First-principles data

[HSE06] ordered Mg0.25Cd0.5Hg0.25Te (P3m1, trigonal), (11-20) face, thickness t = 4.6 Å: surface energy = 0.18 J/m2
[r2SCAN50+SOC] BaSr3Ti4O12 (P4/mmm): calculated widest band gap in the vicinity of the Fermi level = 6.749 eV, calculated E_gap (HOMO-LUMO) = 6.749 eV [lab value: Ba0.25Sr0.75TiO3 (alloy, Pm-3m): band gap 3.4 eV (film, UV-vis spectrophotometry)]
[SevenNet-l3i5 (machine-learned potential)] Ni2Co6Fe (Immm, orthorhombic), (010) face, thickness t = 11.0 Å: surface energy = 2.25 J/m2
[PET-OMAD-S (machine-learned potential)] ordered CsLiCd0.5Hg0.5Se2 (C222, orthorhombic): shear sound speed (polycrystalline) = 1.598 km/s, Debye temperature derived from elastic moduli = 175.3 K
[r2SCAN] Pd5V (Cmmm, orthorhombic), (010) face, thickness t = 5.7 Å: electron work function = 4.73 eV
[r2SCAN] WUB4 (Cmmm, orthorhombic), neutral tungsten vacancy (V_W), 24 atoms/cell (remark: doubtful): net spin magnetic moment per cell = 5.961 μB
[rMS-RPBEl] Zr3Ta5C8 (Cm), neutral Zr-on-Ta antisite (site 3 of 5), 48-atom cell: average DOS within approximately ±0.4 eV of the Fermi level = 0.264 states/eV per atom
[rSCAN] Al2Ru3Ir5Ta6 (I4mm, tetragonal) (remark: doubtful: it includes the strain energy of another functional's geometry): E_f = -0.65 eV/atom
[PBEsol] Pt2CoRh6, (100) film, around 11 Å in thickness, indices relative to the ordered structure's axes, outermost Rh exchanged for Ru: magnetization M = 0.41 μB per atom
[MGGAC] corundum-type indium(III) sulfide, ruthenium substitutional on indium (Ru_In), 1 in every 12 substituted: net spin magnetic moment per cell = 1 μB, largest on-site spin moment = 0.795 μB
[r2SCAN] Sr3PtSn3 (P-1), La substituting for Sr (15-fold site), 1 in 12 (remark: doubtful: the average over energy may be far from the value at the Fermi level itself, and can even change the other way): average DOS within approximately ±0.4 eV of the Fermi level = 0.386 states/eV per atom
[r2SCAN] CuNa2N (P4/mmm, tetragonal): average DOS within approximately ±0.4 eV of the Fermi level = 0.281 states/eV per atom
[MS-PBEl] NaNbO3 (R3c), Pb substituting for Na, 1 in 8: calculated widest band gap in the vicinity of the Fermi level = 2.174 eV, calculated E_gap (HOMO-LUMO) = 0.000 eV [lab value: undoped NaNbO3 (perovskite, Pbcm): band gap 3.3 eV]
[PBEsol] Ag2CuSnTe4 (I-42m), (100) surface, 15.3 Å film: average DOS within approximately ±0.2 eV of the Fermi level = 0.415 states/eV per atom
[r2SCAN] Cr2ScRbO8 (C2/m, monoclinic), neutral hydrogen in an interstitial position (H_i), vs. pure elements, 48 atoms/cell (remark: doubtful): defect formation energy = -0.25 eV
[HSE06] SrIrNiZn (R3m), (11-20) surface, 4.2 Å film: calculated E_gap = 0.00 eV
[r2SCAN] HfTiSi2O8 (Pm), S substituting for O (site 8 of 8), 1 in 32: substitution energy E_sub = 4.98 eV
[r2SCAN50] YAcNa2S4 (P2/m, monoclinic): calculated widest band gap in the vicinity of the Fermi level = 5.920 eV, calculated E_gap (HOMO-LUMO) = 5.920 eV
[r2SCAN] AlCuAgTi (P4mm, tetragonal), (110) face, thickness t = 8.0 Å: surface energy = 1.59 J/m2
[PBEsol] VTiHf2O8 (Pmmm, orthorhombic), antimony substitutional on hafnium (Sb_Hf) (site 1 of 2), 1 in every 6 substituted: cell parameter a = 3.096 Å, unit-cell parameter b = 6.583 Å, c = 6.607 Å, doped-site bond distance d_avg, averaged over the 6 nearest neighbours = 2.010 Å, ΔV_atom/V_atom = -0.195 %
[PET-OMat-S+D3(BJ) (machine-learned potential)] SiS2 (C2/c): average volume per atom = 23.8 Å3/atom [lab value: SiS2 (I-42d): volume 21.34 Å³/atom (diffraction)]
[WC] Pt2Tl2O7 (Fd-3m, cubic), lead substitutional on thallium (Pb_Tl), 1 in every 8 substituted (remark: doubtful: it includes the strain energy of another functional's geometry): substitution energy E_sub = -0.26 eV
[r2SCAN] Mo3V4Ti (P4/mmm, tetragonal), neutral titanium on the vanadium site (Ti_V), 32 atoms/cell: average DOS within approximately ±0.4 eV of the Fermi level = 1.214 states/eV per atom
[LDA] W5S7Se3 (Cm), sheet, 1 layer (remark: doubtful): E_vac − E_CBM = 4.09 eV